First-principles data

kesterite Cu2ZnGeTe4, (110) biaxial strain, ε∥ = +1%, ε⊥ = 0 by r²SCAN (remark: without LO-TO splitting) → highest zone-center phonon 209 cm-1
Tl2MgGeS4 (I-42m) by GGA-PBEsol (remark: without LO-TO splitting) → highest zone-center phonon 387 cm-1
LuScV2O8 (I-4m2) by MACE-MPA-0 (machine-learned potential) (remark: without LO-TO splitting) → highest zone-center phonon 896 cm-1
YGaO2S (P4mm) by GGA-PBEsol (remark: without LO-TO splitting) → highest zone-center phonon 556 cm-1
Mg2Cd5STe6 (R3m), (0001) biaxial strain, ε∥ = +2.4%, ε⊥ = 0 by r²SCAN (remark: without LO-TO splitting) → highest zone-center phonon 348 cm-1
PbCd2S3 (Imm2) by GGA-PBEsol (remark: without LO-TO splitting) → highest zone-center phonon 285 cm-1
Sc2NiZn (Amm2), in the Y2NiZn lattice by HSE (remark: without LO-TO splitting) → highest zone-center phonon 204 cm-1
Au2PtZn4 (R-3m) by PET-MAD-S 1.6 (machine-learned potential) (remark: without LO-TO splitting) → highest zone-center phonon 187 cm-1
HfSn2S6 (R-3) by optB88-vdW (remark: without LO-TO splitting) → highest zone-center phonon 317 cm-1
CdHg4SSe4 (Imm2) by Stillinger-Weber (force field) (remark: without LO-TO splitting) → highest zone-center phonon 336 cm-1
Hf2Si (dihafnium silicide) (I4/mcm) by PET-OMat-S (machine-learned potential) (remark: without LO-TO splitting) → highest zone-center phonon 338 cm-1
Pt3IrSi2 (P-4m2) by HSE (remark: without LO-TO splitting) → highest zone-center phonon 438 cm-1
VPbO2 (R-3m), uniaxial ε_[11-20] = +2%, ε⊥ = 0 by GGA-PBEsol (remark: without LO-TO splitting) → highest zone-center phonon 469 cm-1
Y2ZrScP2 (Immm), (001)-plane biaxial strain: +1.6% by GGA-PBEsol (remark: without LO-TO splitting) → highest zone-center phonon 270 cm-1
Ca2MnO3 (Immm) by HSE (remark: without LO-TO splitting) → highest zone-center phonon 696 cm-1
Fe2In3 (P-3m1) by HSE (remark: without LO-TO splitting) → highest zone-center phonon 210 cm-1
HgCd3Se3Te (P3m1) by GGA-PBEsol (remark: without LO-TO splitting) → highest zone-center phonon 186 cm-1
GaGeP (P3m1), +3% shear, axes [0001] and [11-20] by PET-OMat-S (machine-learned potential) (remark: without LO-TO splitting) → highest zone-center phonon 353 cm-1
wurtzite indium arsenide (P63mc), -0.8% uniaxial strain parallel to [0001] by GGA-PBEsol (remark: without LO-TO splitting) → highest zone-center phonon 212 cm-1 [observed: InAs (P63mc): highest zone-centre phonon 217.2 cm⁻¹ (nanostructure, 78 K, Raman scattering)]
La2AuZnSi2 (P-6m2) by HSE (remark: without LO-TO splitting) → highest zone-center phonon 294 cm-1
La3YSc2Se3S3 (Cm) by r²SCAN (remark: without LO-TO splitting) → highest zone-center phonon 303 cm-1
Ti3Cu4 (I4/mmm), +0.5% uniaxial strain parallel to [001] by EAM (force field) (remark: doubtful: it relaxed to a cell whose proportions differ from the given one's by over 8%; without LO-TO splitting) → highest zone-center phonon 275 cm-1
Sr2ZrTiN4 (P4mm), in the Ba2ZrTiN4 lattice by GGA-PBEsol (remark: without LO-TO splitting) → highest zone-center phonon 752 cm-1
SrCrF6 (R-3m) by MACE-MPA-0 (machine-learned potential) (remark: without LO-TO splitting) → highest zone-center phonon 565 cm-1
AlB2-type scandium diboride by DFT-LDA (remark: without LO-TO splitting) → highest zone-center phonon 789 cm-1
cubic CsYbCl3 by r²SCAN (remark: without LO-TO splitting) → highest zone-center phonon 236 cm-1
RbNa2CuO2 (I4/mmm), in the CsNa2CuO2 lattice by r²SCAN (remark: without LO-TO splitting) → highest zone-center phonon 609 cm-1
Ag5Sn (P-62m) by GGA-PBEsol (remark: without LO-TO splitting) → highest zone-center phonon 165 cm-1
In4N3As (Pm) by r²SCAN (remark: without LO-TO splitting) → highest zone-center phonon 538 cm-1
Pt2Pd2Zn (Immm) by GGA-PBEsol (remark: without LO-TO splitting) → highest zone-center phonon 216 cm-1
Cd2PtO4 (Pbam), in the Ca2PtO4 lattice by HSE (remark: without LO-TO splitting) → highest zone-center phonon 618 cm-1
Be2SnSiAs4 (I-4), (110)-plane biaxial strain: -1.6% by GGA-PBEsol (remark: without LO-TO splitting) → highest zone-center phonon 585 cm-1